First-principles data

1. Al₂CuSc (space group P4/mmm, tetragonal): hybrid DFT (HSE06) average DOS within approximately ±0.2 eV of the Fermi level 0.425 states/eV per atom, avg. Fermi velocity vF 6.917 10⁵ m/s, Voigt–Reuss–Hill shear modulus 63.66 GPa, polycrystalline Young's modulus (Hill) 154.9 GPa, C11 157.3 GPa, C12 57.29 GPa
2. Pt2CuGa (space group P4/mmm): AM05 average DOS within approximately ±0.2 eV of the Fermi level 0.193 states/eV per atom, avg. Fermi velocity vF 5.673 10⁵ m/s
3. chromium mononitride (space group P6̄2m, hexagonal): DFT-PBEsol average DOS within approximately ±0.2 eV of the Fermi level 0.793 states/eV per atom, spin polarization P close to the Fermi level 21.88 %, largest on-site spin moment 1.023 μ_B [experiment: CrN (orthorhombic antiferromagnetic, Pnma): ordered moment = 2.36 μB (for Cr, neutron diffraction)]
4. Al₂CuNiCo (space group P3m1, trigonal), [0001], [11̄00] shear strain component = +1.5%: vdW-DF-cx average DOS within approximately ±0.2 eV of the Fermi level 0.572 states/eV per atom, E(ε) − E(0) 0.438 meV per atom, τ 0.710 GPa
5. CuZn₃ (space group Pmmm, orthorhombic): DFT (LDA) average DOS within approximately ±0.2 eV of the Fermi level 0.257 states/eV per atom, avg. Fermi velocity vF 10.93 10⁵ m/s
6. RhPt₃ (space group P6̄m2, hexagonal), lattice parameters set to Pt₃Au values: PBEsol+SOC average DOS within approximately ±0.2 eV of the Fermi level 1.815 states/eV per atom, largest on-site spin moment 0.252 μ_B, maximum absolute m_orb over all atomic sites 0.015 μ_B
7. Y6AlGaN2 (space group Fm-3m): DFT-PBEsol average DOS within approximately ±0.2 eV of the Fermi level 0.380 states/eV per atom
8. SnZn₂AuLa (space group I4mm, tetragonal), lattice parameters set to SrAuZn₂Sn values: vdW-DF-C09 average DOS within approximately ±0.2 eV of the Fermi level 0.409 states/eV per atom
9. TaWSi2C4 (space group P3m1): DFT-PBEsol average DOS within approximately ±0.2 eV of the Fermi level 0.408 states/eV per atom, Voigt–Reuss–Hill shear modulus 89.32 GPa, polycrystalline Young's modulus (Hill) 236.6 GPa, C11 373.4 GPa, C12 125.6 GPa, C13 145.5 GPa
10. InCu₂Rh (space group P4/mmm, tetragonal), under uniaxial strain of +2.4% in the [001] direction: TM average DOS within approximately ±0.2 eV of the Fermi level 0.235 states/eV per atom, avg. Fermi velocity vF 6.891 10⁵ m/s, E(ε) − E(0) 2.760 meV per atom, uniaxial tensile stress (negative in compression) 3.269 GPa
11. SnGa₂Sr₃Si (space group Imm2, orthorhombic), [001], [100] shear strain component = +1.5%: DFT-PBEsol average DOS within approximately ±0.2 eV of the Fermi level 0.309 states/eV per atom, E(ε) − E(0) 0.550 meV per atom, τ 0.421 GPa
12. RhIrBaO₆ (space group P312, trigonal), under uniaxial strain of -0.5% in the [0001] direction: DFT (LDA) average DOS within approximately ±0.2 eV of the Fermi level 0.662 states/eV per atom, E(ε) − E(0) 0.068 meV per atom, uniaxial tensile stress (negative in compression) -0.365 GPa
13. D1a Ni₄W, under uniaxial strain of +2% in the [100] direction: BLYP average DOS within approximately ±0.2 eV of the Fermi level 0.984 states/eV per atom, E(ε) − E(0) 2.099 meV per atom, uniaxial tensile stress (negative in compression) 3.019 GPa
14. GaInScY (space group F4̄3m, cubic): DFT-PBEsol average DOS within approximately ±0.2 eV of the Fermi level 0.518 states/eV per atom, avg. Fermi velocity vF 3.787 10⁵ m/s, Voigt–Reuss–Hill shear modulus 25.14 GPa, polycrystalline Young's modulus (Hill) 67.44 GPa, C11 81.48 GPa, C12 65.38 GPa
15. RuCd2 (space group P4/mmm), on the lattice of RuIn2: rSCAN (remark: doubtful: the cells may be in different spin or electronic states, so their differences needn't come from the stated change) average DOS within approximately ±0.2 eV of the Fermi level 0.834 states/eV per atom, avg. Fermi velocity vF 4.032 10⁵ m/s
16. Ag₅W (space group R32, rhombohedral): LAK (remark: doubtful: the cells may be in different spin or electronic states, so their differences needn't come from the stated change) average DOS within approximately ±0.2 eV of the Fermi level 0.839 states/eV per atom